## KTO (space group Pm3̄m)
vdW-DF3-opt2 results
formation energy: -2.89 eV/atom
expt.: formation enthalpy -1408 kJ/mol (perovskite, powder, calorimetry)

## kagome-staircase nickel orthovanadate
r2SCAN results
formation energy: -1.98 eV/atom